Simulation summary

| crystal | space group | case | theory | remark | result | experiment |
|---|---|---|---|---|---|---|
| MnHg<sub>3</sub> | P4/mmm, No. 123 | - | LAK | - | magnetic moment 0.0 μB/atom | - |
| Ba2TiFeO6 | P4/mmm | on the lattice of Sr2TiFeO6 | DFT (PBE) | - | electronic DOS in a window of about ±0.2 eV centered on the Fermi energy 0.182 states/eV per atom; spin polarisation near the Fermi level -54.11 %; highest spin moment of any atom 2.647 Bohr magnetons | - |
| MnTe | P6<sub>3</sub>/mmc, No. 194 | at 0.5 GPa | SCAN | - | highest spin moment of any atom 4.094 Bohr magnetons | MnTe (NiAs type, P63/mmc) at ambient pressure: ordered moment 5 μB (for Mn) |
| ordered In<sub>0.5</sub>Al<sub>0.5</sub>P | P-4m2, No. 115 | +1.6% biaxial strain in the (001) plane, other dimensions held | GW (G0W0 from PBE) | - | calculated lowest direct band-gap energy E<sub>dir</sub> 2.052 eV | In0.5Al0.5P (alloy, F-43m): smallest direct gap 2.69 eV (film, 5 K) |
| Na2Mn2Ga2O7 | P-3m1 | - | r2SCAN meta-GGA | - | highest spin moment of any atom 3.670 Bohr magnetons | - |
| Cu<sub>2</sub>NF | P-4m2, No. 115 | +3% biaxial strain in the (001) plane, other dimensions held | DFT (PBE) | - | electronic DOS in a window of about ±0.2 eV centered on the Fermi energy 0.365 states/eV per atom; mean carrier speed at the Fermi energy 3.264 10⁵ m/s; ⟨σ<sub>∥</sub>⟩ (tension positive) 5.281 GPa | - |
| ordered MoS<sub>0.5</sub>Se<sub>1.5</sub> | - | nanosheet, +2.25% biaxial strain in its plane | r2SCAN meta-GGA | - | calculated lowest direct band-gap energy E<sub>dir</sub> 1.354 eV | - |
| MgZn<sub>2</sub>In<sub>2</sub>O<sub>6</sub> | R3m, No. 160 | +0.8% biaxial strain in the (0001) plane | DFT (PBE) | - | average volume per atom 14 Å³/atom | - |
| vacancy-ordered double perovskite Cs<sub>2</sub>SnCl<sub>6</sub> | - | - | r2SCAN meta-GGA | - | average volume per atom 32 Å³/atom | volume 30.97 Å³/atom (diffraction) |
| ordered Si<sub>0.25</sub>Ge<sub>0.75</sub>C | P-43m, No. 215 | - | GFN1-xTB (tight binding) | - | average volume per atom 12 Å³/atom | - |
| CoPdSi<sub>4</sub> | R-3m, No. 166 | -2% uniaxial strain along [0001] | r2SCAN meta-GGA | - | energy difference ΔE with respect to the unstrained lattice 2.182 meV per atom; uniaxial tensile stress (negative in compression) -2.495 GPa | - |
| ordered Ge<sub>1.5</sub>Si<sub>1.5</sub>N<sub>4</sub> | P-6, No. 174 | -2.25% biaxial strain in the (0001) plane | HSE06@PBE | - | calculated lowest direct band-gap energy E<sub>dir</sub> 4.892 eV | - |
| Ca2OF2 | Cmmm | at 1.5 GPa | GLLB-SC | - | calculated electronic band gap 6.8 eV | - |
| AgCuS | Cmcm, No. 63 | +3% biaxial strain in the (001) plane | DFT (PBE) | - | energy difference ΔE with respect to the unstrained lattice 12.66 meV per atom; ⟨σ<sub>∥</sub>⟩ (tension positive) 3.363 GPa | - |
| TaS2 | - | sheet | DFT (PBEsol) | - | mean NN distance 2.457 Å; thickness between the outermost atoms 3.064 Å; cell length a 3.328 Å; ⟨d⟩ from the Ta site to its 6 NNs 2.457 Å | - |
| AlIn<sub>5</sub>P<sub>6</sub> | Cm, No. 8 | - | SevenNet-l3i5 (machine-learned potential) | - | θ<sub>D</sub> from elastic constants 336.6 K | - |
| ordered CdSe<sub>0.5</sub>Te<sub>0.5</sub> | P3m1, No. 156 | +0.75% biaxial strain in the (0001) plane | DFT (PBE) | without LO-TO splitting | highest phonon wavenumber at q = 0 (without LO–TO splitting) 163 cm⁻¹ | - |
| ordered Hf<sub>0.25</sub>Ti<sub>0.75</sub>O<sub>2</sub> | C2/m, No. 12 | -1.5% uniaxial strain along [001] | GFN1-xTB (tight binding) | - | calculated electronic band gap 1.4 eV | - |
| ScLuAl<sub>2</sub>O<sub>6</sub> | Pmma, No. 51 | at 2 GPa | DFT (PBE) | - | cell length a 7.455 Å; b lattice parameter 5.168 Å; unit-cell parameter c 5.109 Å; mass per unit volume 6.241 g/cm³; mean NN distance 1.936 Å; shortest center-to-vertex distance in the O coordination polyhedron 1.871 Å | - |
| ferroelectric orthorhombic HfO<sub>2</sub> | - | +3% biaxial strain in the (001) plane | DFT (PBEsol) | - | lowest optical phonon frequency at Γ (imaginary shown as negative) 103.6 cm⁻¹; average ε<sub>∞</sub> 5.067; isotropically averaged refractive index n(λ → ∞) 2.251 | unstrained HfO2 (phase not stated): electronic permittivity 4 (refractive index squared), refractive index 1.95 (infrared) |
| RbMnSb | P4/nmm, No. 129 | - | PBE+U | - | magnetic moment 0.0 μB/atom | - |
| Nb<sub>2</sub>TiRe | P2/m, No. 10 | - | MACE-MPA-0 (machine-learned potential) | - | bulk modulus 213 GPa | - |
| TiTaAl<sub>6</sub> | Cmmm, No. 65 | +1.5% biaxial strain in the (001) plane | r2SCAN meta-GGA | - | electronic DOS in a window of about ±0.2 eV centered on the Fermi energy 0.268 states/eV per atom | - |
| tetragonal BaTiO3 | P4mm | at 4 GPa | PET-OMAD-S (machine-learned potential) | without LO-TO splitting | highest phonon wavenumber at q = 0 (without LO–TO splitting) 497 cm⁻¹ | BaTiO3 (P4mm) at ambient pressure: highest zone-centre phonon 519 cm⁻¹ (polycrystal, Raman) |
| ReMo₂NbS₈ | - | atomically thin sheet, +2% biaxial strain in its plane | GFN1-xTB (tight binding) | doubtful: the gap is so narrow that the bands may be inverted | m<sub>e</sub>* 0.70 m₀ | - |
| MgCu2-type ZrV<sub>2</sub> | - | +1.2% biaxial strain in the (001) plane | r2SCAN meta-GGA | - | lowest optical phonon frequency at Γ (imaginary shown as negative) -44.50 cm⁻¹ | - |
| ReWS<sub>2</sub>Se<sub>2</sub> | P3m1, No. 156 | at 1.5 GPa | PBE+D3(BJ) | - | cell length a 3.170 Å; unit-cell parameter c 12.30 Å; mass per unit volume 9.184 g/cm³; mean NN distance 2.438 Å; ⟨d⟩ from the W site to its 6 NNs 2.464 Å | - |
| Y<sub>8</sub>O<sub>8</sub>STe<sub>3</sub> | P4/mmm, No. 123 | - | MACE-MPA-0 (machine-learned potential) | - | enthalpy of formation -3.1 eV atom⁻¹ | - |
| Mg<sub>2</sub>NiCd<sub>2</sub>Zn | F222, No. 22 | -1% uniaxial strain along [100] | PET-OMat-S (machine-learned potential) | - | average volume per atom 18 Å³/atom | - |
| Ni<sub>2</sub>NBr | P-4m2, No. 115 | - | DFT (PBE) | - | electronic DOS in a window of about ±0.2 eV centered on the Fermi energy 0.726 states/eV per atom; mean carrier speed at the Fermi energy 2.278 10⁵ m/s | - |
| In<sub>2</sub>GaS<sub>3</sub> | Immm, No. 71 | -1.5% biaxial strain in the (001) plane | DFT (PBE) | - | electronic DOS in a window of about ±0.2 eV centered on the Fermi energy 0.338 states/eV per atom; energy difference ΔE with respect to the unstrained lattice 2.850 meV per atom; ⟨σ<sub>∥</sub>⟩ (tension positive) -1.376 GPa | - |
| ZnSnCTe | I212121 | -1% biaxial strain in the (001) plane | PET-OMat-S (machine-learned potential) | - | average volume per atom 22 Å³/atom | - |